Calculated properties

hcp Ta [P63/mmc] was studied in MS2, where its N(E) within ~0.2 eV of E<sub>F</sub> equals 1.229 states/eV per atom and its ⟨v<sub>F</sub>⟩ equals 5.032 10⁵ m/s.

Within r2SCAN, ScInN2 [P4/mmm] (-1% uniaxial strain along [110]) is found to have a m<sub>e</sub>* of 0.14 m₀.

Within rev-vdW-DF2, Ga<sub>2</sub>SeS [P3m1] (pressurized to 4.5 GPa) is found to have a m<sub>e</sub>* of 0.34 m₀.

Within PBEsol, Zn4S3Se [Cmmm] (remark: doubtful) is found to have a N(E) within ~0.2 eV of E<sub>F</sub> of 0.180 states/eV per atom.

AuHf<sub>2</sub> [I4/mmm] was studied in PBE, where its lattice parameter a equals 3.246 angstrom, its unit-cell parameter c equals 11.70 angstrom, its D<sub>calc</sub> equals 14.93 g/cm³, its mean NN distance equals 2.979 angstrom, its shortest bond length from Au to its first coordination sphere equals 2.979 angstrom and its longest center-to-vertex distance in the Au coordination polyhedron equals 3.246 angstrom. Measurements on AuHf2 (I4/mmm) find a = 3.231, c = 11.606 Å (C11b).

Within PBE+D3(BJ), ReMoW<sub>2</sub>S<sub>8</sub> [P-6m2] (sheared by +3% between the [1-100] and [0001] axes) is found to have a mean NN distance of 2.401 angstrom, a shortest bond length from W to its first coordination sphere of 2.405 angstrom and a longest center-to-vertex distance in the W coordination polyhedron of 2.410 angstrom.

Ti<sub>5</sub>CN<sub>4</sub> [C2/m] ((001) plane strained biaxially by -2%) was studied in PBEsol, where its lattice parameter a equals 9.711 angstrom, its unit-cell edge length b equals 2.926 angstrom, its unit-cell parameter c equals 7.362 angstrom, its D<sub>calc</sub> equals 5.583 g/cm³, its mean NN distance equals 2.075 angstrom and its shortest bond length from Ti to its first coordination sphere equals 2.073 angstrom.

Pt2GeSi [P21/m] (+3% biaxial strain in the (010) plane) was studied in SevenNet-0 (machine-learned potential), where its mean atomic volume equals 16.2 Å³/atom.

Within PBEsol, AlLi<sub>2</sub>Ti [Fm-3m] is found to have an elastic Debye temperature θ<sub>D</sub> of 592.3 K.

Within r²SCAN+D3(BJ), AlGa<sub>3</sub>P<sub>4</sub> [P-4m2] is found to have a mean atomic volume of 20.1 Å³/atom.

HfSiO4 [F-43m] (-1% biaxial strain in the (111) plane) was studied in CHGNet 0.3.0 (machine-learned potential), where its mean atomic volume equals 23.1 Å³/atom. Experiment gives unstrained HfSiO4 (I41/amd) a volume of 10.73 Å³/atom (diffraction).

MoHfGaAlO<sub>8</sub> [Cm] ((010) plane strained biaxially by -1.2%) was studied in HSE06@PBE, where its calculated band gap equals 3.53 eV.